First-principles data

## half-Heusler SnIrNb
DFT-r2SCAN results
polycrystalline Poisson's ratio ν (Hill average): 0.317
polycrystalline longitudinal sound velocity: 5.108 km s⁻¹
transverse elastic wave velocity in the polycrystal: 2.643 km s⁻¹
Θ_D (elastic): 325.0 K

## NiO2 (nickel dioxide) [#186], under biaxial strain of -1.5% in the (0001) plane
r²SCAN+rVV10 results
calculated band gap E_g: 1.46 eV

## AgLuSrSe3 [#63], constrained to the SrLaAgSe3 lattice
DFT-r2SCAN results
calculated band gap E_g: 1.98 eV

## A15 PtNb3 [#223]
DFT (LDA) results
mean density of states in a window of roughly ±0.2 eV centred on E_F: 1.262 states/eV per atom
shear modulus (VRH average): 87.57 GPa
isotropic Young's modulus in the Voigt–Reuss–Hill (VRH) scheme: 233.9 GPa
C11: 428.6 GPa
C12: 141.5 GPa
C44: 62.18 GPa

## BaZnO2 (barium zincate) [#63], P = 8 GPa
DFT-HSE06 results
calculated band gap E_g: 4.17 eV

## Sc2SbSe [P4/mmm], on the lattice of In2SbSe
DFT-r2SCAN results
remark: without LO-TO splitting
highest-frequency Γ mode without LO–TO splitting: 203 cm^-1

## Tl3KBr4 [#221]
DFT-r2SCAN results
average electron effective mass: 0.32 mₑ

## Al3AgCu2S6 [#5]
SevenNet-l3i5 (machine-learned potential) results
transverse elastic wave velocity in the polycrystal: 2.699 km s⁻¹
Θ_D (elastic): 334.6 K

## HfO2 [Pca21]
DFT-PBEsol results
calculated band gap E_g: 4.33 eV
experiment: HfO2 (phase not stated): band gap 5.55 eV

## zincblende Si0.5Ge0.5 [#216], (110) in-plane biaxial strain of +2%, no out-of-plane cell relaxation
DFT-PBEsol results
strain-induced change in total energy: 10.32 meV per atom
average in-plane stress (σ_xx + σ_yy)/2 (tensile > 0): 3.732 GPa

## chalcopyrite copper gallium selenide, under biaxial strain of +1.5% in the (110) plane
DFT-PBEsol results
atomic volume: 21.9 Å³ per atom
experiment: unstrained CuGaSe2 (I-42d): volume 21.76 Å³/atom (293 K, diffraction)

## BiIn2LaTe4 [#10], (001) in-plane biaxial strain of +3.6%, no out-of-plane cell relaxation
DFT-r2SCAN results
strain-induced change in total energy: 19.31 meV per atom
average in-plane stress (σ_xx + σ_yy)/2 (tensile > 0): 2.239 GPa